DFT results

anatase TiO2 (space group I41/amd) (+0.75% uniaxial strain along [100]) was studied in PET-MAD-S 1.6+D3(BJ) (machine-learned potential), where its average volume per atom equals 11.3 Å³/atom. When unstrained TiO2 (I41/amd) is measured, the volume is 11.36 Å³/atom (diffraction).

Ca$_2$Rh$_3$Cu$_2$B$_4$ (space group #69) was studied in SevenNet-0 (machine-learned potential), where its average volume per atom equals 13.9 Å³/atom.

Within GGA-PBEsol, CsAgAsCl6 (space group C2) (+0.5% uniaxial strain along [001]) is found to have an average volume per atom of 32.6 Å³/atom.

ordered Ga$_{0.25}$Sc$_{0.75}$N (space group #166) was studied in MACE-MPA-0+D3(BJ) (machine-learned potential), where its average volume per atom equals 10.7 Å³/atom.

CaMg2S3 (space group Immm) was studied in PET-MAD-S 1.6 (machine-learned potential), where its average volume per atom equals 19.5 Å³/atom.

ZrTi$_5$C$_6$ (space group #123) was studied in r²SCAN, where its average volume per atom equals 10.7 Å³/atom.

Within PET-OMAD-S (machine-learned potential), Si$_3$C$_2$ (space group #8) is found to have an average volume per atom of 11.8 Å³/atom.

InBiO$_4$ (space group #65) was studied in SevenNet-l3i5 (machine-learned potential), where its average volume per atom equals 14.0 Å³/atom.

Within HSE, GaAl$_2$B$_2$P$_5$ (space group #160) is found to have an average volume per atom of 16.7 Å³/atom.

LaY3Sb2Se2 (space group Pm) (-0.5% biaxial strain in the (100) plane) was studied in r²SCAN, where its average volume per atom equals 28.0 Å³/atom.

ordered Ga$_{0.75}$Al$_{0.25}$N (space group #160) (uniaxial [11$\bar{2}$0] strain of -0.8%) was studied in r²SCAN, where its average volume per atom equals 11.1 Å³/atom.

Nb$_2$MoRu (space group #225) was studied in mBEEF, where its average volume per atom equals 15.9 Å³/atom.